Q: What does AM05 give for BaCa4Cd [#123] (biaxial ε∥ = -3%, (001) plane)?
A: The computed band gap is 0.0 eV.

Task: estimate the vdW-DF3-opt2 result for Sn2Pb2CGe3 [#25].
Answer: computed band gap 0.0 eV

Q: What does DFT-PBEsol give for LaVO4 [I41/a]?
A: The computed band gap is 3.1 eV.
Experimentally, LaVO4 (monoclinic monazite, P21/c) has a band gap of 3.5 eV (powder).

Q: What does DFT-HSE06 give for TiAlC [#129]?
A: The computed band gap is 0.0 eV.

Task: estimate the M06-SX result for Hf2RhAl3 [#166].
Answer: computed band gap 0.0 eV

Task: estimate the vdW-DF-C09 result for A15 V3Al.
Answer: computed band gap 0.0 eV
Experimentally, V3Al (Pm-3n) has a band gap of 0 eV (A15, a metal, no gap).

Q: What does DFT-HSE06 give for Mo3WC4 [Cm]?
A: The computed band gap is 0.0 eV.

Task: estimate the MS-PBEl result for CrIrTe [#63] (under +2.4% shear between [010] and [001]).
Answer: computed band gap 0.0 eV